Simulation summary

CuAlBi2P2 in C2 by DFT (PBEsol) => density ρ 7.199 g/cm^3, ⟨d_NN⟩ 2.426 angstrom, lattice parameter a 10.94 angstrom, b 4.353 angstrom, c-axis length 7.019 angstrom, conventional unit cell angle β 128.1 deg
InGaAlP₃ in P3m1, no. 156 by DFT (PBEsol) => density ρ 3.844 g/cm^3, ⟨d_NN⟩ 2.386 angstrom, lattice parameter a 3.952 angstrom, c-axis length 9.723 angstrom, mean distance between the phosphorus site and the 4 closest atoms 2.425 angstrom
ScFe₂ in Fd3̄m, no. 227 by DFT (PBEsol) => density ρ 6.498 g/cm^3, ⟨d_NN⟩ 2.558 angstrom, lattice parameter a 6.841 angstrom, mean distance between the scandium site and the 16 closest atoms 2.868 angstrom [expt.: a = 7.039 Å (diffraction)]
Ca₈ZnCuO₁₀ in R3̄m, no. 166 by DFT (PBE) => density ρ 3.829 g/cm^3, ⟨d_NN⟩ 2.351 angstrom, lattice parameter a 3.373 angstrom, c-axis length 80.51 angstrom, mean distance between the copper site and the 6 closest atoms 2.230 angstrom
Li₂PbO₂ in C2/c, no. 15 by DFT (PBE) => density ρ 5.578 g/cm^3, ⟨d_NN⟩ 1.910 angstrom, lattice parameter a 7.573 angstrom, b 8.861 angstrom, c-axis length 5.854 angstrom, conventional unit cell angle β 129.9 deg
Hf₂ZrTiS₈ in I4̄2m, no. 121 by DFT (PBEsol) => density ρ 5.305 g/cm^3, ⟨d_NN⟩ 2.421 angstrom, lattice parameter a 6.091 angstrom, c-axis length 12.70 angstrom, average distance from the S site to the atoms in its nearest-neighbour shell 2.480 angstrom
Zr₄CBi₄ in I4/mmm, no. 139 by DFT (PBEsol) => density ρ 7.109 g/cm^3, ⟨d_NN⟩ 2.681 angstrom, lattice parameter a 4.576 angstrom, c-axis length 27.06 angstrom, average distance from the Bi site to the atoms in its nearest-neighbour shell 3.080 angstrom
boron nitride (BN) in F4̄3m, no. 216, -1% biaxial strain in the (001) plane by DFT (PBE) => density ρ 3.514 g/cm^3, ⟨d_NN⟩ 1.562 angstrom, distance from boron to the closest atom in its first coordination shell 1.562 angstrom, longest B–neighbour distance in the first coordination sphere 1.562 angstrom, out-of-plane strain normal to (001) 0.434 % [expt.: unstrained BN (cubic (β), F-43m): density = 3480 kg/m³]